Calculated properties

Calculations on A15 Nb3Sb with GGA-PBE (remark: doubtful) yield a density of states within about 0.2 eV of the Fermi level of 0.471 states/eV per atom. With LAK, we obtain for MgNiSb (space group F-43m, no. 216) (on the lattice of MgPdSb) a density of states within about 0.2 eV of the Fermi level of 0.576 states/eV per atom, a mean Fermi velocity of 5.890 10⁵ m/s and a largest spin moment on one atom of 0.000 μB. Calculations on B2 cobalt monoaluminide (space group Pm-3m, no. 221) (-1.5% biaxial strain in the (001) plane) with rVV10 yield a density of states within about 0.2 eV of the Fermi level of 0.440 states/eV per atom, a mean Fermi velocity of 2.840 10⁵ m/s, a Drude plasma energy (mean over directions) of 3.983 eV, a Drude plasma energy (in the basal plane) of 3.829 eV, a Drude plasma energy (along c) of 4.273 eV and a resistivity times mean free path, ρλ (mean over directions) of 15.93 10⁻¹⁶ Ω m². Calculations on InGa2PBi2 (space group I-4m2, no. 119) with GGA-PBEsol yield a density of states within about 0.2 eV of the Fermi level of 0.158 states/eV per atom. Calculations on VGa2 (space group P6/mmm, no. 191) with GGA-PBE yield a density of states within about 0.2 eV of the Fermi level of 0.767 states/eV per atom and a mean Fermi velocity of 2.594 10⁵ m/s. Calculations on AlB2-type MgB2 (space group P6/mmm) (-1.6% biaxial strain in the (11-20) plane) with r²SCAN yield a density of states within about 0.2 eV of the Fermi level of 0.217 states/eV per atom, a mean Fermi velocity of 8.803 10⁵ m/s, a Drude plasma energy (mean over directions) of 7.269 eV, a resistivity times mean free path, ρλ (mean over directions) of 8.951 10⁻¹⁶ Ω m², an energy relative to the unstrained cell of 6.157 meV/atom and a mean in-plane stress, positive in tension of -6.764 GPa. As measured, MgB2 (P6/mmm) has a plasma energy of 6.3 eV (roughly, along c, from the spectral weight below 1.7 eV, at room temperature, by ellipsometry and reflectivity, on a single crystal). Calculations on LaNi2B2C (space group I4/mmm) with BLYP yield a density of states within about 0.2 eV of the Fermi level of 0.397 states/eV per atom. Calculations on AuPd2In (space group P-3m1, no. 164) (on the lattice of AuAg2In) with DFT-LDA yield a density of states within about 0.2 eV of the Fermi level of 0.505 states/eV per atom. Calculations on Ag3Al (space group Fm-3m, no. 225) with GGA-PBE yield a density of states within about 0.2 eV of the Fermi level of 0.276 states/eV per atom and a mean Fermi velocity of 13.03 10⁵ m/s. Calculations on ZrMoC (space group I4_1md, no. 109) with revPBE yield a density of states within about 0.2 eV of the Fermi level of 0.573 states/eV per atom. With GGA-PBEsol, we obtain for PtCu2 (space group Fd-3m) (on the lattice of MgCu2) a density of states within about 0.2 eV of the Fermi level of 0.372 states/eV per atom. With GGA-PBEsol, we obtain for osbornite (titanium mononitride) (-1.2% uniaxial strain along [110]) a density of states within about 0.2 eV of the Fermi level of 0.400 states/eV per atom, a mean Fermi velocity of 7.316 10⁵ m/s, a Drude plasma energy (mean over directions) of 7.962 eV, a resistivity times mean free path, ρλ (mean over directions) of 5.907 10⁻¹⁶ Ω m², an energy relative to the unstrained cell of 1.909 meV/atom and a uniaxial stress, positive in tension of -5.707 GPa. As measured, unstrained TiN (Fm-3m) has a plasma energy of 7 eV.